Computed values

compound, symmetry, theory, calculated E_g [eV], experiment
Bi1 Cl6 Ni1 Tl1, #149, HSE, 3.6, -
orthorhombic CuGeO3, Pmma, r2SCAN+U+rVV10, 2.4, "optical gap = 3.5 eV (roughly, at an unstated temperature, from the absorption edge)"
Al2O3, C2/c, HSE, 6.8, "Al2O3 (alpha (corundum), R-3c): optical gap = 8.7 eV (optical absorption)"
Ca1 Se2 Sn1, #129, HSE, 0.6, -
Ni3PtO6, R3, HSE, 0.3, -
Na4CrO5, I4, r²SCAN, 1.4, -
ordered TlI0.4Cl0.6, #12, HSE, 2.7, -
Bi4 P6 Se18, #14, HSE, 1.9, -
Nb3 S4, #176, HSE, 0.0, "band gap = 0 eV (a metal, no gap)"
C15H22AlNO, #2, r2SCAN+rVV10, 3.2, -
Cm2O2(CO3), Cmcm, r²SCAN, 3.5, -
Ag3WO3F3, R3, HSE, 3.2, -
Ac1 F1 I2, #160, HSE, 4.3, -
K2Mo(BO3)2, P-1, r2SCAN+U, 1.4, -
Mg6 Ni2 Rh1, #71, r²SCAN, 0.0, -
C14H28CdN2O12S2, #2, r2SCAN+rVV10, 4.4, -